Simulation summary

formula  space group  system  functional  remark  mean atomic volume [Å³ per atom]  experiment
AlB2-type YB2  P6/mmm  -  DFT (PBE)  -  12.1  volume = 12.12 Å³/atom (diffraction)
orthorhombic Pb$_2$HfTiO$_6$  Pmm2  biaxial ε$_∥$ = -1.2%, (100) plane  DFT (PBE)  -  13.8  -
tetragonal Li$_4$ZrTiSi$_2$O$_{10}$  P4mm  -  rigid-ion Morse (force field)  doubtful: it relaxed to a cell whose proportions differ from the given one's by over 8%  10.3  -
tetragonal HfZrTiN$_3$  I4mm  biaxial ε$_∥$ = +1.5%, (100) plane  DFT (PBEsol)  -  11.2  -
orthorhombic KSbO$_3$  Pnma  -  DFT (PBEsol)  -  12.5  KSbO3 (R-3): volume = 15.11 Å³/atom (diffraction)
trigonal CdZnO$_2$  P3m1  biaxial ε$_∥$ = -1%, (0001) plane  DFT (PBEsol)  -  13.8  -
monoclinic Nb$_2$O$_2$F$_3$  C2/c  biaxial ε$_∥$ = +2%, (001) plane  DFT (PBEsol)  -  13.0  unstrained Nb2O2F3 (C2/c): volume = 12.79 Å³/atom (296 K, diffraction)
trigonal Ge$_2$SbScTe$_5$  P3m1  biaxial ε$_∥$ = +3.6%, (0001) plane  rVV10  -  31.4  -
tetragonal Sr$_2$AsF  P4/mmm  biaxial ε$_∥$ = -3%, (001) plane  DFT (PBEsol)  -  24.1  -
Ag2CoAl  Fm-3m  -  PET-OMat-S (machine-learned potential)  -  15.1  -
2H-TaS$_2$  -  -  optB88-vdW  -  19.6  volume = 19.18 Å³/atom (diffraction)
kesterite-type Cu$_2$ZnSnS$_4$  -  -  DFT (r2SCAN)  -  19.8  volume = 20.02 Å³/atom (293 K, diffraction)
monoclinic Ni$_4$AgCuSn$_2$  Pm  -  PET-OMat-S (machine-learned potential)  -  14.1  -
Pb3Ge5  P3m1  -  DFT (r2SCAN)  -  28.7  -
Sr3SiSe  P3m1  -  DFT (PBE)  -  35.4  -
rhombohedral TaWCSi  R3m  biaxial ε$_∥$ = +1%, (0001) plane  PET-MAD-S 1.6 (machine-learned potential)  -  13.5  -
orthorhombic Li$_7$Sn$_2$  Cmmm  uniaxial strain ε = +1% along [010]  r2SCAN+rVV10  -  17.8  unstrained Li7Sn2 (Cmmm): volume = 17.84 Å³/atom (diffraction)
orthorhombic GeSc$_2$Se$_2$Te$_2$  Imm2  -  DFT (PBE)  -  26.7  -
monoclinic TiSnS$_4$  C2/m  -  PBE+D3(BJ)  -  20.5  -
LaBiAl2O6  P4/nbm  -  DFT (PBEsol)  -  10.8  -
cubic Ca  Im$\bar{3}$m  -  WC  -  40.4  Ca (Fm-3m): volume = 43.63 Å³/atom (299 K, diffraction)
cubic MnHf$_3$O$_4$F$_6$  Fm$\bar{3}$m  -  PBE+U  -  11.2  -
hexagonal NaMgP  P6$_3$mc  -  PBE+D3(BJ)  -  23.6  -
hexagonal TaMoS$_2$Te$_2$  P$\bar{6}$m2  uniaxial strain ε = -0.8% along [0001]  vdW-DF-cx  -  21.4  -
hexagonal Eu$_5$BGe$_3$  P6$_3$/mcm  -  PBE+U  -  28.2  -
HfZrO4  Pmmn  -1% uniaxial strain along [100]  PET-OMat-S+D3(BJ) (machine-learned potential)  -  11.1  -
orthorhombic GaAl$_3$PSbAs$_2$  Amm2  biaxial ε$_∥$ = +3.6%, (001) plane  DFT (PBE)  -  25.2  -
tetragonal Ba$_2$MnMoSe$_6$  I4/m  -  DFT (PBEsol)  not the ground state; doubtful  24.6  -
rhombohedral SrZrPt$_2$Bi$_2$  R3m  -  DFT (PBEsol)  -  25.2  -
trigonal K$_2$GeF$_6$  P$\bar{3}$m1  -  DFT (PBEsol)  -  14.3  volume = 14.13 Å³/atom (diffraction)
orthorhombic V$_2$TaNbO$_8$  Imm2  ↑↓↑↓ spin stacking of (001) planes  DFT (PBEsol)  -  10.8  -
HfSnTe4  Imma  -  MACE-MPA-0 (machine-learned potential)  -  34.5  -